r2SCAN meta-GGA predicts that Al1 Be1 Ga1 Se4 (space group I-4, tetragonal) has a calculated bandgap energy of 2.65 eV.
HSE06 hybrid DFT gives Al1 F3 H1 K1 (space group Pmmm, orthorhombic) a calculated bandgap energy of 7.98 eV.
r2SCAN meta-GGA gives In1 La1 Sb2 (space group P4/nmm, tetragonal) a calculated bandgap energy of 0.00 eV.
HSE06 hybrid DFT predicts that Cu1 Pd1 Rb1 Se5 (space group P21/m, monoclinic) has a calculated bandgap energy of 1.77 eV.
HSE06 hybrid DFT gives Br6 Ti1 Zr2 (space group Cm, monoclinic) a calculated bandgap energy of 1.06 eV.
HSE06 hybrid DFT gives Cs2 Ge1 O4 Sr1 (space group P21/m, monoclinic) a calculated bandgap energy of 4.98 eV.
r2SCAN+rVV10 predicts that Al1 Cd1 Ga6 (space group Pm, monoclinic) has a calculated bandgap energy of 0.00 eV.
HSE06 hybrid DFT predicts that O2 Sc1 Tl1 (space group Pmmn, orthorhombic) has a calculated bandgap energy of 1.03 eV.
HSE06 hybrid DFT predicts that indium monotelluride (InTe) (space group R-3m, rhombohedral) has a calculated bandgap energy of 1.00 eV. In experiments on InTe (tetragonal TlSe-type, I4/mcm), the band gap is 0.4 eV (77 K, scanning tunnelling spectroscopy).
r2SCAN+rVV10 predicts that Hf1 I2 Se1 (space group Pnma, orthorhombic) has a calculated bandgap energy of 1.35 eV.
HSE06 hybrid DFT gives C1 N4 Ti2 (space group P-3m1, trigonal) a calculated bandgap energy of 1.83 eV.
HSE06 hybrid DFT predicts that Br2 Cd3 Se2 (space group P-4m2, tetragonal) has a calculated bandgap energy of 2.28 eV.